DFT results

PET-MAD-S 1.6 (machine-learned potential) predicts that HfMoCN (P3m1) has a volume of 10.8 Å³ per atom.

PET-OMAD-S (machine-learned potential) predicts that CuAu-ordered CuInS2 (-2% uniaxial strain parallel to [100]) has a volume of 20.6 Å³ per atom. Measurements on unstrained CuInS2 (I-42d) find a volume of 21.04 Å³/atom (diffraction).

LDA predicts that HgZnSe2 (R3m) has a volume of 24.8 Å³ per atom.

r2SCAN predicts that LiCaBi (F-43m) has a volume of 31.6 Å³ per atom.

PBEsol gives BiMnO3 (R3) (remark: not the ground state) a volume of 11.9 Å³ per atom.

revPBE predicts that rock salt HfC (Fm-3m) has a volume of 12.7 Å³ per atom.

PET-OMat-S (machine-learned potential) predicts that TaNbWC3 (P3m1) (biaxial ε_∥ = -1.5%, (0001) plane) has a volume of 10.9 Å³ per atom.

WC predicts that WMoN2 (P3m1) has a volume of 11.7 Å³ per atom.